Calculated properties

With rMS-RPBEl, we obtain for an ultrathin sheet of TaWS3Se (space group Cm, #8) (layer number N = 1) a calculated energy gap of 0.0 eV. Calculations on a neutral Si vacancy (site 1 of 6) in Si6Ge5Sn (space group Pm) (24-atom cell) with r2SCAN meta-GGA yield an average outward relaxation of the first-neighbor shell around the defect of -0.574 Å and a largest atomic shift in the host crystal of 2.011 Å. With EAM (force field), we obtain for the (110) surface of Ta5Mo4Ni (space group P4/mmm) (9.0 Å film) a surface energy per unit area of 2.1 J m-2. Calculations on the (101) surface of LaNbO4 (space group I41/a) (14.6 Å film) with HSE06 hybrid DFT yield a calculated energy gap of 5.4 eV. Measurements on bulk LaNbO4 (monoclinic fergusonite, C2/c) find a band gap of 4.35 eV (powder, UV-vis diffuse reflectance). With HSE06 hybrid DFT, we obtain for a K-for-La substitution (9-fold site) in La2Pt2Ge3 (space group P2_1/m, #11) (substitution level 1/8) an average DOS within approximately ±0.4 eV of the Fermi level of 0.277 states/eV per atom. Calculations on an ultrathin sheet of Mg2VBr6 (space group C2/m, #12) (layer number N = 1) with r²SCAN+D3(BJ) yield an average distance from each atom to its closest neighbor of 2.652 Å, a height difference Δz between the highest and lowest atoms of 3.006 Å, an a of 3.813 Å and a unit-cell parameter b of 19.76 Å. With GGA-PBEsol, we obtain for a Mg-for-Ag substitution (next to 9 Ag and 3 Ru) in RuCoAg2 (space group P-3m1, #164) (x_Mg = 25%) an average DOS within approximately ±0.4 eV of the Fermi level of 0.958 states/eV per atom, a spin polarization ratio near the Fermi energy of -22.07 %, a net spin magnetisation per cell of 3.849 μB and a largest local spin magnetic moment μ_spin of 1.754 μB. Calculations on a Cu-for-Mg substitution in orthorhombic MgSiO3 perovskite (substitution level 1/8) with HSE06 hybrid DFT yield an energy of substitution of 5.0 eV. Calculations on Nb2VC2 (space group C2/m, #12) with HSE06 hybrid DFT (remark: doubtful: it includes the strain energy of another functional's geometry) yield an enthalpy of formation of -0.7 eV/atom. With OFR2, we obtain for HfZr2Fe6Al3 (space group Immm, #71) a calculated energy gap of 0.0 eV. With HSE06 hybrid DFT, we obtain for Mo3RuCo2Si3 (space group P3m1, #156) a calculated energy gap of 0.0 eV. Calculations on the (110) facet of RuPt5Pd4 (space group P4/mmm, #123) (7.7 Å thick) with HSE06 hybrid DFT (remark: doubtful) yield an average DOS within approximately ±0.2 eV of the Fermi level of 0.922 states/eV per atom. With optB86b-vdW, we obtain for a neutral As self-interstitial in Ga3Al2As3Sb2 (space group Imm2, #44) (supercell of 30 atoms) (remark: doubtful) a net spin magnetisation per cell of 0.293 μB and a largest local spin magnetic moment μ_spin of 0.037 μB. With r2SCAN meta-GGA, we obtain for Hf2VMo3Si3 (space group Amm2, #38) an average DOS within approximately ±0.4 eV of the Fermi level of 0.771 states/eV per atom and a ΔE_mix vs. P-62m HfMoSi and P-62m VMoSi of 26.25 meV/atom. Calculations on HfSi6C7 (space group Imm2, #44) with GW (G0W0@r²SCAN) yield a calculated energy gap of 1.5 eV. Calculations on the (110) surface of SnAu (space group Pm-3m) (9.9 Å film) with DFT-LDA yield an average DOS within approximately ±0.2 eV of the Fermi level of 0.456 states/eV per atom. Calculations on Sn substituting for Bi in NiPtBi2O8 (space group P2/m) (1 in 4) with LDA+U yield an average DOS within approximately ±0.4 eV of the Fermi level of 0.369 states/eV per atom, a spin polarization ratio near the Fermi energy of 1.79 %, a net spin magnetisation per cell of 4.388 μB and a largest local spin magnetic moment μ_spin of 1.729 μB. Calculations on a (100) film of PtPdZn4 (about 8 Å thick (on the ordered crystal's own axes)) with GGA-PBEsol yield a work function of 3.9 eV. Calculations on Ag substituting for Mo in wolframite-type MgMoO4 (space group P2/c) (12.5% Ag) with r2SCAN meta-GGA yield an a of 4.676 Å, a unit-cell parameter b of 5.683 Å, a unit-cell edge length c of 4.933 Å, a mean distance between the dopant and its 4 nearest neighbours of 1.980 Å and a ΔV/V (per-atom volumes) of 0.400 %. With GGA-PBEsol, we obtain for a thin film exposing the (101) face of PtSi (thickness ≈ 8 Å) an average DOS within approximately ±0.2 eV of the Fermi level of 0.482 states/eV per atom. Calculations on Co2CdSi (space group Cmmm) with r2SCAN meta-GGA yield a Debye characteristic temperature from elastic data of 461.0 K. Calculations on the (110) surface of Sc2RuCo (space group Fm-3m) (6.6 Å film) with r2SCAN meta-GGA yield an average DOS within approximately ±0.2 eV of the Fermi level of 1.136 states/eV per atom. Calculations on a neutral vacancy on the O sublattice in BaLaO (space group P4/nmm, #129) (24-atom simulation cell, with respect to the elemental phases) with HSE06 hybrid DFT (remark: doubtful: it includes the strain energy of another functional's geometry) yield an E_form of 6.4 eV. Calculations on MgPb2SSe2 (space group Imm2, #44) with HSE06 hybrid DFT yield a calculated lowest direct bandgap of 1.700 eV. Calculations on Mo substituting for Nb in NbOI3 (space group C2) (1 in 6) with r2SCAN meta-GGA yield a net spin magnetisation per cell of 1 μB. With MACE-MPA-0 (machine-learned potential), we obtain for Ta substituting for Y in YSc4O (space group Cmcm) (1 in 4) an energy of substitution of 0.0 eV. With DFT-LDA, we obtain for TaSiGe (space group P3_112, #151) an average DOS within approximately ±0.4 eV of the Fermi level of 0.306 states/eV per atom and a ΔE_mix vs. P6422 TaSi2 and P6422 TaGe2 of 20.59 meV/atom. With r2SCAN meta-GGA, we obtain for hexagonal HfB2 an a of 3.137 Å and a unit-cell edge length c of 3.479 Å. As measured, HfB2 (P6/mmm) has a = 3.142, c = 3.476 Å. Calculations on a neutral vacancy on the Se sublattice (next to 2 Pd and 1 Sn) in a sheet of PdSnSe4 (supercell of 36 atoms) with r2SCAN meta-GGA yield an IP of 5.7 eV. With GGA-PBEsol, we obtain for Mg2Zn4In3GaO12 (space group Pm, #6) a density of 5.587 g/cc, an average distance from each atom to its closest neighbor of 1.986 Å, an a of 5.831 Å, a unit-cell parameter b of 3.373 Å, a unit-cell edge length c of 13.98 Å and an interaxial angle β in the conventional cell of 97.78 degrees. Calculations on Ga4Sb3As (space group Amm2, #38) with TPSSh (remark: doubtful: it includes the strain energy of another functional's geometry) yield a ΔE_mix vs. P42/mnm GaAs and P42/mnm GaSb of 21.62 meV/atom. With GGA-PBEsol, we obtain for Ti3Pt5 (space group P4/mmm, #123) an average DOS within approximately ±0.2 eV of the Fermi level of 0.511 states/eV per atom.